DFT results

Compound & Space group & Theory & Remark & ΔEf [eV per atom] & measured \\
\hline
trigonal K2PtF6 (potassium hexafluoroplatinate(IV)) & #164 & PET-MAD-S 1.6+D3(BJ) (machine-learned potential) & - & -2.4 & formation enthalpy = -2055 kJ/mol (at 298 K, by solution calorimetry) \\
monoclinic Cu2NI & #5 & PET-OMAD-S (machine-learned potential) & - & 0.3 & - \\
tetragonal CuSn2SbF8 & #99 & PBE & doubtful: it includes the strain energy of another functional's geometry & -1.9 & - \\
Cs2PbCl3I3 & R3m & PBE & doubtful: it includes the strain energy of another functional's geometry & -1.1 & - \\